1. CdSnPAs (space group I212121), Sb substituting for As, 1 in 8: PET-OMat-S (machine-learned potential) substitution energy 0.40 eV
2. Ta₂IrAl₃ (space group #194), neutral Ir(Al) center, 36-atom cell, μ_i = μ_i(pure element): HSE (remark: doubtful: it includes the strain energy of another functional's geometry) formation energy -0.31 eV
3. HfPdIn2 (space group P4/mmm), neutral In-on-Pd antisite, 32-atom cell: r²SCAN mean outward shift of the defect site's first shell of neighbours 0.117 Å, largest shift of a host atom 0.118 Å
4. CuGaSTe (space group Cc), (010) surface, 4.0 Å film: r²SCAN surface energy 0.32 J/m2
5. famatinite Cu3SbS4 (space group I-42m): optB88-vdW density of states within about 0.4 eV of the Fermi level 0.296 states/eV per atom
6. MgScS2 (space group R-3m), (11-20) surface, 5.4 Å film: r²SCAN surface energy 1.10 J/m2
7. Sc₃BiTe₂ (space group #139), (110) slab, 5.8 Å thick film: PET-OMAD-S (machine-learned potential) surface energy 0.37 J/m2
8. Cs₂NiCl₅ (space group #107), neutral Vac(Cl) center (site 2 of 2), 32-atom cell, μ_i = μ_i(pure element): GGA-PBEsol formation energy 1.00 eV
9. Cu₄MnSi₂S₇ (space group #1), neutral Vac(S) center (site 2 of 4), 28-atom cell, μ_i = μ_i(pure element): r2SCAN+rVV10 formation energy 3.06 eV
10. Sr₂Au₂PAs (space group #187), neutral Vac(Au) center (next to 3 As), periodic cell with 24 atoms: PBEsol+D3(BJ) (remark: doubtful) net spin moment of the cell 0.333 μB, largest spin moment on one atom 0.029 μB
11. InAl2BAs4 (space group R3m): r²SCAN lattice constant a 3.950 Å, lattice constant c 39.08 Å, density 4.521 g/cm³, mean distance to the nearest neighbour 2.344 Å, shortest distance between two atoms 2.055 Å
12. CoNi₃Cu₂ (space group #164), (0001) slab, 18.2 Å thick film: r²SCAN surface energy 2.27 J/m2
13. ScGa₃Al₂N₆ (space group #146), neutral Vac(Al) center (site 1 of 2), 48-atom cell, μ_i = μ_i(pure element): r²SCAN formation energy 9.49 eV
14. Au₆CuAl₂ (space group #69): GGA-PBEsol formation energy -0.26 eV/atom
15. Sc₅Hf₃N₈ (space group #166): GGA-PBEsol density of states within about 0.4 eV of the Fermi level 0.199 states/eV per atom
16. WO3 (space group P4/nmm): LDA volume 13.6 Å³/atom; vs lab value: volume 13.83 Å³/atom (diffraction)
17. Ir₃Co₅Ni₂ (space group #156), Au(Ir) center (next to 9 Ir and 3 Ni), 11.1% Au-doped: rMS-RPBEl density of states within about 0.4 eV of the Fermi level 1.046 states/eV per atom, spin polarisation near the Fermi level -33.20 %, net spin moment of the cell 33.1 μB, largest spin moment on one atom 1.995 μB
18. CsKO (space group #12), (001) slab, 13.5 Å thick film: GAM calculated smallest direct gap 0.400 eV
19. Tl2Au4S3 (space group Pmmn), Ni substituting for Au (site 2 of 2), 1 in 16: HSE calculated widest gap near the Fermi level 1.688 eV, calculated gap between filled and empty levels 1.688 eV, net spin moment of the cell 1 μB, largest spin moment on one atom 0.889 μB; vs lab value: undoped Tl2Au4S3 (phase not stated): band gap 1.63 eV (direct)
20. Au₂In₂BiSb (space group #115): GGA-PBEsol bulk modulus 76 GPa
21. Na₃H₂I (space group #71): rSCAN (remark: doubtful: it includes the strain energy of another functional's geometry) formation energy -0.69 eV/atom
22. Ca₅Ga (space group #123), (110) slab, 5.3 Å thick film: GGA-PBEsol surface energy 0.56 J/m2
23. Pd₅Zn₄Al (space group #123): r2SCAN+SOC (remark: doubtful: it includes the strain energy of another functional's geometry) formation energy -0.65 eV/atom
24. Ti2Ge (space group I4/mmm), (001) surface, 7.1 Å film: GGA-PBEsol work function 3.59 eV